DFT results

compound  symmetry  system  functional  remark  result  measured
DyFeO3  Pnma  -  RPBE  -  lattice parameter a 5.694 Å; unit-cell parameter b 7.743 Å; unit-cell edge length c 5.337 Å  a = 5.596, b = 7.629, c = 5.301 Å (293 K, diffraction, on the paper's own axes)
B2 CoZr  No. 221  -  HSE  -  volume per atom 17 Å³/atom  volume 16.09 Å³/atom (diffraction)
MnPS3  C2/m  -  PBE0  -  lattice parameter a 6.085 Å; unit-cell parameter b 10.540 Å; unit-cell edge length c 7.601 Å; lattice angle β 105.42 degrees  a = 6.078, b = 10.533, c = 6.789 Å (monoclinic layered, single crystal, single-crystal XRD, on the paper's own axes)
tetragonal BiClO  No. 129  -  LDA  the highest polar mode's  TO phonon wavenumber at the Brillouin zone centre 477 1/cm  -
wittichenite BiCu3S3  -  -  rev-vdW-DF2  -  lattice parameter a 6.640 Å; unit-cell parameter b 7.469 Å; unit-cell edge length c 10.619 Å  a = 6.716, b = 7.723, c = 10.395 Å (diffraction, on the paper's own axes)
Au2Hf  No. 139  -  LDA  -  lattice parameter a 3.498 Å; unit-cell edge length c 8.589 Å  a = 3.52 Å (MoSi2 type)
Mo3Ni2O8  No. 186  -  LAK  -  net magnetic moment μ 0.3 μ_B/atom  -
L12 Al3Sc  No. 221  -  revTPSS  -  volume per atom 17 Å³/atom  -
CuNb3O8  No. 14  -  HSE06+D3  -  lattice parameter a 7.484 Å; unit-cell parameter b 5.011 Å; unit-cell edge length c 15.268 Å; lattice angle β 107.30 degrees  a = 7.536 Å (powder X-ray diffraction, on the paper's own axes)
AlCNb2 MAX phase  -  -  rev-vdW-DF2  -  second-order elastic constant C33 298 GPa; second-order elastic constant C44 142 GPa; second-order elastic constant C66 112 GPa  -
rock-salt PbTe  No. 225  -  rVV10  without LO-TO splitting  highest phonon wavenumber at q = 0 (without LO–TO splitting) 31 1/cm  highest zone-centre phonon 31.69 cm⁻¹ (300 K, zone-centre TO phonon)
NaYbS2  R-3m  -  vdW-DF2  -  volume per atom 24 Å³/atom  volume 22.07 Å³/atom (diffraction)
Pr2Te4O11  C2/c  on the r2SCAN structure  r2SCAN with independent particles and HSE06's gap, where absorption reaches 1 per μm  by direct transitions alone, 0.18 eV above the indirect gap; 4f levels left out  computed E_g^opt 4.85 eV  -
cubic Laves phase Al2La  -  -  AM05  -  lattice parameter a 8.048 Å  a = 8.18 Å (C15 (Cu2Mg type), diffraction)
TiFe  Pm-3m  -  HSE06+D3  -  net magnetic moment μ 0.3 μ_B/atom  -
trigonal Te  No. 152  -  rVV10  -  computed bandgap energy 0.1 eV  band gap 0.33 eV